{"formula": "α-Si3N4", "sg": "P31c", "xc": "PBE+D3(BJ)", "remark": "doubtful: it includes the strain energy of another functional's geometry", "enthalpy of formation [eV atom⁻¹]": -1.21, "measured": "formation enthalpy = -828.7 kJ/mol (powder, 298.15 K, fluorine combustion calorimetry)"}